{"formula": "WNb", "sg": "Cmmm", "case": "(010) surface, 13.7 Å film", "xc": "PET-OMat-S (machine-learned potential)", "surface energy per unit area [J/m²]": 2.59}
{"formula": "ordered GeSe₀.₅Te₀.₅", "sg": "No. 11", "xc": "GGA-PBEsol", "hole eff. mass (directional harmonic avg.) [m_0]": 0.471}
{"formula": "Cd₃S₂Se", "sg": "No. 156", "case": "(112̄0) facet, t_film = 8.5 Å", "xc": "r²SCAN", "E_vac − E_VBM [eV]": 6.18}
{"formula": "CdCl2-type CoCl₂", "case": "2D form, 4L", "xc": "rev-vdW-DF2", "E_vac − E_CBM [eV]": 6.28}
{"formula": "YInAsBr₃", "sg": "No. 47", "xc": "rSCAN", "remark": "doubtful: it includes the strain energy of another functional's geometry", "enthalpy of mixing ΔH_mix from the P4/mmm end members Y₂AsBr₃ and In₂AsBr₃ [meV per atom]": -10.95}
{"formula": "NaYbS₂", "sg": "No. 166", "case": "(112̄0) facet, t_film = 5.9 Å", "measured": "bulk NaYbS2 (R-3m): optical gap 2.7 eV (roughly, at an unstated temperature, by optical absorption)", "xc": "HSEsol", "remark": "4f levels left out", "calculated band gap Eg [eV]": 2.74}
{"formula": "rock-salt ZnO", "sg": "Fm-3m", "measured": "ZnO (P63mc): volume 11.90 Å³/atom (298 K, diffraction)", "xc": "GGA-PBEsol", "atomic volume [Å^3/atom]": 9.7}
{"formula": "NiB", "sg": "No. 63", "case": "(001) facet, t_film = 5.9 Å", "xc": "GGA-PBE", "workfunction [eV]": 5.11}